Simulation summary

Calculations on ordered Ag₅AuAl₀.₅In₁.₅ (Pmmm) with GGA-PBEsol yield a volume of 17.4 Å³ per atom.

Calculations on ordered Hf₀.₅Zr₀.₅Si (P4/mmm) with r²SCAN yield a volume of 19.4 Å³ per atom.

With r²SCAN, we obtain for Rb₂TeO₂F₄ (I4/m) (uniaxial strain ε = -0.75% along [100]) a volume of 18.9 Å³ per atom.

With r2SCAN+rVV10, we obtain for the tungsten boride W₃B₄ (Immm) a volume of 9.6 Å³ per atom.

With r²SCAN, we obtain for V₄C₃O (R3̄m) a volume of 9.0 Å³ per atom.

Calculations on the Mo-Ir-Mn compound MoIr₃Mn₂ (C2/m) with GGA-PBEsol (remark: not the ground state) yield a volume of 13.3 Å³ per atom.

With GFN1-xTB (tight binding), we obtain for B6P5As (Cm) a volume of 12.2 Å³ per atom.

With GGA-PBEsol, we obtain for the W-Ta-Nb-Al compound W₃Ta₂NbAl₂ (Pm) a volume of 16.0 Å³ per atom.

With r²SCAN, we obtain for CeY3Rh4P4 (C2) a volume of 18.6 Å³ per atom.

Calculations on the Mn-Al-Sn compound MnAl₆Sn₂ (P6̄2m) with MACE-MPA-0 (machine-learned potential) yield a volume of 18.4 Å³ per atom.

With PET-MAD-S 1.6+D3(BJ) (machine-learned potential), we obtain for C₂I₄O₂Pt₂ (C2/c) a volume of 28.2 Å³ per atom.

Calculations on the Ta-Ru-Al compound TaRu₂Al₅ (I4/mmm) (at 6 GPa) with HISS+SOC yield a volume of 14.2 Å³ per atom.

With r²SCAN, we obtain for the W-Pt compound W₈Pt (I4/mmm) (at 8 GPa) a volume of 15.6 Å³ per atom.

Calculations on the Pt-Au compound PtAu₅ (P6̄2m) with EAM (force field) yield a volume of 17.5 Å³ per atom.

Calculations on the strontium cadmium fluoride SrCd₂F₆ (C2/m) with r²SCAN yield a volume of 17.3 Å³ per atom.

With HSE06, we obtain for the Ni-Cu-Sn compound Ni₂CuSn (Ama2) (at 4 GPa) a volume of 12.7 Å³ per atom. Experimentally, Ni2CuSn (Fm-3m) at ambient pressure has a volume of 13.05 Å³/atom (diffraction).